Calculated properties

rhombohedral B₂Ga₂N₃Sb [R3m]; r2SCAN+rVV10; lattice parameter along the a axis: 2.859 Å; c-axis lattice parameter: 39.19 Å; calculated density: 5.832 g/cc; average nearest-neighbor distance: 1.787 Å; mean nearest-neighbour (NN) separation for gallium: 1.918 Å
1T-NbSe2 [P-3m1]; r2SCAN+D3(BJ); lattice parameter along the a axis: 3.481 Å; c-axis lattice parameter: 6.238 Å; calculated density: 6.363 g/cc; average nearest-neighbor distance: 2.598 Å; mean interatomic distance between selenium and its 3 nearest neighbouring atoms: 2.598 Å [experimental value: a = 3.53, c = 6.29 Å (1T); NbSe2 (hexagonal, P63/mmc): density = 6.3 g/cm³ (298 K)]
matlockite-type BaFI; r2SCAN; lattice parameter along the a axis: 4.671 Å; c-axis lattice parameter: 8.037 Å; calculated density: 5.364 g/cc; average nearest-neighbor distance: 2.997 Å; mean interatomic distance between fluorine and its 4 nearest neighbouring atoms: 2.696 Å [experimental value: a = 4.654 Å; BaFI (P4/nmm): density = 5.45 g/cm³ (Eu-doped)]
tetragonal PdV₅ [P4/mmm]; r2SCAN; lattice parameter along the a axis: 3.002 Å; c-axis lattice parameter: 9.026 Å; calculated density: 7.374 g/cc; average nearest-neighbor distance: 2.563 Å; mean interatomic distance between vanadium and its 8 nearest neighbouring atoms: 2.586 Å
tetragonal Co₂Ga₃Pt [P4/mmm]; r2SCAN; lattice parameter along the a axis: 2.776 Å; c-axis lattice parameter: 9.817 Å; calculated density: 11.46 g/cc; average nearest-neighbor distance: 2.517 Å; mean interatomic distance between gallium and its 13 nearest neighbouring atoms: 2.661 Å
rhombohedral CaCl₃Li [R3c]; HSE06; lattice parameter along the a axis: 6.694 Å; c-axis lattice parameter: 18.32 Å; calculated density: 2.150 g/cc; average nearest-neighbor distance: 2.527 Å; mean interatomic distance between lithium and its 6 nearest neighbouring atoms: 2.648 Å
BSe, freestanding sheet, 180°-twisted bilayer, Se-on-B stacking; HSE06+D3; lattice parameter along the a axis: 3.218 Å; average nearest-neighbor distance: 1.894 Å; thickness between the outermost atoms: 10.90 Å; distance between the centres of the two layers: 7.339 Å
monoclinic GdO₄Ta [P2/c]; PBEsol; lattice parameter along the a axis: 5.155 Å; length of lattice vector b: 5.476 Å; c-axis lattice parameter: 5.336 Å; calculated density: 8.933 g/cc; average nearest-neighbor distance: 1.986 Å; lattice parameter β (conventional cell): 96.99 degrees [experimental value: a = 5.17 Å (on the paper's own axes)]
hexagonal Ni₃Sn [P6₃/mmc]; r2SCAN; lattice parameter along the a axis: 5.251 Å; c-axis lattice parameter: 4.211 Å; calculated density: 9.735 g/cc; average nearest-neighbor distance: 2.541 Å; mean interatomic distance between nickel and its 12 nearest neighbouring atoms: 2.604 Å [experimental value: a = 5.286, c = 4.249 Å (hexagonal)]
orthorhombic FTl [Cmcm]; r2SCAN+rVV10; lattice parameter along the a axis: 3.614 Å; length of lattice vector b: 12.96 Å; c-axis lattice parameter: 3.699 Å; calculated density: 8.565 g/cc; average nearest-neighbor distance: 2.436 Å; mean interatomic distance between thallium and its 5 nearest neighbouring atoms: 2.639 Å [experimental value: FTl (Pbcm): density = 8.23 g/cm³ (277 K)]
tetragonal AsNbSn [P4/nmm]; r2SCAN; lattice parameter along the a axis: 3.836 Å; c-axis lattice parameter: 8.135 Å; calculated density: 7.950 g/cc; average nearest-neighbor distance: 2.716 Å; mean interatomic distance between tin and its 8 nearest neighbouring atoms: 2.835 Å
wurtzite AsIn; r2SCAN; lattice parameter along the a axis: 4.311 Å; c-axis lattice parameter: 7.084 Å; calculated density: 5.526 g/cc; average nearest-neighbor distance: 2.643 Å; mean interatomic distance between indium and its 4 nearest neighbouring atoms: 2.646 Å [experimental value: a = 4.274 Å (wurtzite); AsIn (phase not stated): density = 5.67 g/cm³ (single crystal, 4 K)]
rhombohedral Se₂Zr [R3m]; r2SCAN+rVV10; lattice parameter along the a axis: 3.693 Å; c-axis lattice parameter: 19.48 Å; calculated density: 5.394 g/cc; average nearest-neighbor distance: 2.711 Å; mean interatomic distance between zirconium and its 6 nearest neighbouring atoms: 2.712 Å [experimental value: Se2Zr (P-3m1): density = 5.47 g/cm³]
monoclinic HfNZr [P2/m]; r2SCAN; lattice parameter along the a axis: 5.212 Å; length of lattice vector b: 3.257 Å; c-axis lattice parameter: 5.634 Å; calculated density: 9.852 g/cc; average nearest-neighbor distance: 2.258 Å; lattice parameter β (conventional cell): 90.10 degrees
TiNb2 [Cmcm]; r2SCAN; lattice parameter along the a axis: 3.342 Å; length of lattice vector b: 13.10 Å; c-axis lattice parameter: 4.841 Å; calculated density: 7.327 g/cc; average nearest-neighbor distance: 2.712 Å; mean interatomic distance between titanium and its 14 nearest neighbouring atoms: 3.036 Å
tetragonal Co₂Ga₄Mn [P4/mmm]; PBEsol; lattice parameter along the a axis: 3.977 Å; calculated density: 8.272 g/cc; average nearest-neighbor distance: 2.430 Å; mean interatomic distance between gallium and its 12 nearest neighbouring atoms: 2.650 Å
A15 Nb3Ge [Pm-3n]; r2SCAN; lattice parameter along the a axis: 5.147 Å; calculated density: 8.556 g/cc; average nearest-neighbor distance: 2.650 Å; mean interatomic distance between germanium and its 12 nearest neighbouring atoms: 2.877 Å [experimental value: a = 5.17 Å (A15, prepared from the melt, probably Ge-deficient), density = 8.47 g/cm³ (β-W type, X-ray density)]
hexagonal PbTe [P6₃/mmc]; r2SCAN; lattice parameter along the a axis: 4.544 Å; c-axis lattice parameter: 7.930 Å; calculated density: 7.841 g/cc; average nearest-neighbor distance: 3.288 Å; mean interatomic distance between lead and its 6 nearest neighbouring atoms: 3.288 Å [experimental value: PbTe (Fm-3m): density = 8.16 g/cm³ (given as specific gravity)]
monoclinic C₂FeY [Cc]; PBEsol; lattice parameter along the a axis: 5.131 Å; length of lattice vector b: 5.141 Å; c-axis lattice parameter: 7.232 Å; calculated density: 5.972 g/cc; average nearest-neighbor distance: 1.823 Å; lattice parameter β (conventional cell): 100.3 degrees
CrIr3 [Pm-3m]; PBEsol; lattice parameter along the a axis: 3.779 Å; calculated density: 19.35 g/cc; average nearest-neighbor distance: 2.672 Å; mean interatomic distance between chromium and its 12 nearest neighbouring atoms: 2.672 Å [experimental value: a = 3.801 Å (α', ordered Cu3Au type)]
Co8N [Fm-3m]; PBEsol; lattice parameter along the a axis: 7.090 Å; calculated density: 9.046 g/cc; average nearest-neighbor distance: 1.987 Å; mean nearest-neighbour (NN) separation for cobalt: 2.005 Å
NiO₂, freestanding sheet; HSE06+D3; lattice parameter along the a axis: 2.764 Å; average nearest-neighbor distance: 1.849 Å; thickness between the outermost atoms: 1.868 Å
GeSb₂Se₄, freestanding sheet, 180°-twisted bilayer, Se-on-Ge stacking; r2SCAN+rVV10; lattice parameter along the a axis: 3.975 Å; average nearest-neighbor distance: 2.765 Å; thickness between the outermost atoms: 23.82 Å; distance between the centres of the two layers: 13.38 Å
rhombohedral AlBiHRb [R3m]; HSE06; lattice parameter along the a axis: 4.490 Å; c-axis lattice parameter: 20.04 Å; calculated density: 4.590 g/cc; average nearest-neighbor distance: 2.243 Å; mean interatomic distance between bismuth and its 3 nearest neighbouring atoms: 2.772 Å
orthorhombic GaIr [Pnma]; r2SCAN; lattice parameter along the a axis: 6.134 Å; length of lattice vector b: 2.964 Å; c-axis lattice parameter: 6.532 Å; calculated density: 14.65 g/cc; average nearest-neighbor distance: 2.542 Å; mean interatomic distance between gallium and its 10 nearest neighbouring atoms: 2.682 Å
cubic AlPt₃; r2SCAN; lattice parameter along the a axis: 3.891 Å; calculated density: 17.26 g/cc; average nearest-neighbor distance: 2.751 Å; mean interatomic distance between aluminum and its 12 nearest neighbouring atoms: 2.751 Å [experimental value: a = 3.877 Å (L1_2); AlPt3 (phase not stated): density = 17.453 g/cm³ (X-ray)]
trigonal CuNi₂ [P3̄m1]; PBEsol; lattice parameter along the a axis: 2.465 Å; c-axis lattice parameter: 6.073 Å; calculated density: 9.400 g/cc; average nearest-neighbor distance: 2.447 Å; mean interatomic distance between copper and its 12 nearest neighbouring atoms: 2.479 Å
orthorhombic CoHf₂Ni [Amm2]; r2SCAN; lattice parameter along the a axis: 4.071 Å; length of lattice vector b: 3.184 Å; c-axis lattice parameter: 9.657 Å; calculated density: 12.59 g/cc; average nearest-neighbor distance: 2.625 Å; mean interatomic distance between nickel and its 9 nearest neighbouring atoms: 2.649 Å
orthorhombic Pb₃S₄Sn [Pmm2]; r2SCAN; lattice parameter along the a axis: 4.195 Å; length of lattice vector b: 8.384 Å; c-axis lattice parameter: 6.026 Å; calculated density: 6.806 g/cc; average nearest-neighbor distance: 2.812 Å; mean interatomic distance between sulfur and its 6 nearest neighbouring atoms: 2.983 Å
cubic BiNi₃ [Pm3̄m]; PBEsol; lattice parameter along the a axis: 3.772 Å; calculated density: 11.92 g/cc; average nearest-neighbor distance: 2.667 Å; mean interatomic distance between bismuth and its 12 nearest neighbouring atoms: 2.667 Å
hexagonal La2O3 [P-3m1]; HSE06; lattice parameter along the a axis: 3.919 Å; c-axis lattice parameter: 6.139 Å; calculated density: 6.626 g/cc; average nearest-neighbor distance: 2.430 Å; mean interatomic distance between lanthanum and its 7 nearest neighbouring atoms: 2.527 Å [experimental value: a = 3.938 Å, density = 6.51 g/cm³ (theoretical full density)]
monoclinic Se₄SrY₂ [P2/m]; HSE06; lattice parameter along the a axis: 7.044 Å; length of lattice vector b: 4.175 Å; c-axis lattice parameter: 7.558 Å; calculated density: 4.551 g/cc; average nearest-neighbor distance: 2.878 Å; lattice parameter β (conventional cell): 107.4 degrees [experimental value: Se4SrY2 (CaFe2O4 type, Pnma): density = 5 g/cm³ (X-ray density)]